Calculated properties

Q: What does GGA-PBE give for Hf₂Ta₃C₅ (R3̄m) (pressure: 1.5 GPa)?
A: The calculated band gap is 0.00 eV.

Task: estimate the PET-OMat-S+D3(BJ) (machine-learned potential) result for CdHgTe2 (P3m1).
Answer: elastic constant C44 10.62 GPa, Poisson's ratio (Hill average) 0.359, longitudinal speed of sound in a polycrystal 2.910 km/s, transverse speed of sound in a polycrystal 1.363 km/s and elastic Debye temperature 139.7 K

Task: estimate the r²SCAN result for NbFeSb (niobium iron antimonide) (F4̄3m).
Answer: volume 17.3 Å³ per atom

Q: What does GGA-PBE give for FeSb2 (Pnnm)?
A: The density is 8.036 g/cm³, the mean distance to the nearest neighbour is 2.575 Å, the lattice constant a is 5.756 Å, the lattice constant b is 6.504 Å, the lattice constant c is 3.304 Å and the mean distance from the Sb site to its 4 nearest neighbours is 2.671 Å.
Experimentally, FeSb2 (Pnnm) has a density of 8.16 g/cm³ (loellingite, 298 K) and a = 5.833, b = 6.538, c = 3.197 Å (diffraction, on the paper's own axes).